Calculated properties

Calculations on tetragonal Bi2Pd [I4/mmm, #139] with PET-OMat-S (machine-learned potential) yield a cell volume per atom of 25.7 Å^3/atom. Experimentally, it has a volume of 24.46 Å³/atom (diffraction). With PBE+D3, we obtain for the neutral point defect V_Al in trigonal Al2Cu [P-3m1, #164] (+2% equibiaxial strain in (0001) ∥ cubic {111}, supercell size: 27 atoms) (remark: doubtful) an average DOS within approximately ±0.4 eV of the Fermi level of 0.355 states/eV per atom. With PET-MAD-S 1.6 (machine-learned potential), we obtain for a (001)-oriented δ-NTi surface (4.3 Å thick film) a specific surface energy of 1.53 J m⁻². With PBEsol, we obtain for the point defect Bi_Ge in triclinic C5GeSi6 [P1, #1] (1/4 substitution) an energy of substitution of 3.15 eV. With HSE06, we obtain for a (001)-oriented tetragonal HfNb2O6 surface [P42/mnm, #136] (17.9 Å thick film) (remark: doubtful: the cells may differ in a second way, such as a distortion that only some of them made, so their differences needn't come from the stated change) a computed bandgap energy of 1.50 eV. With PBE+D3(BJ), we obtain for a two-dimensional (2D) nanosheet of monoclinic HfS2Se2Sn [P2/m, #10] (1L) a nearest-neighbor distance averaged over all atoms of 2.610 Å, a height difference Δz between the highest and lowest atoms of 3.251 Å, a lattice constant a of 3.691 Å and a b-axis length of 6.527 Å. With PBEsol, we obtain for trigonal ordered Hg0.5Zn0.5Se0.5Te0.5 [P3m1, #156] a shear modulus (VRH average) of 16.59 GPa, a Hill Young's modulus E_H of 44.60 GPa, an elastic tensor component C11 of 65.97 GPa, an elastic tensor component C12 of 37.16 GPa, an elastic tensor component C13 of 33.47 GPa and an elastic tensor component C33 of 93.94 GPa. With PW91, we obtain for a (010)-oriented orthorhombic Si4TaTi surface [Amm2, #38] (7.1 Å thick film) (remark: doubtful: it includes the strain energy of another functional's geometry) a specific surface energy of 1.69 J m⁻².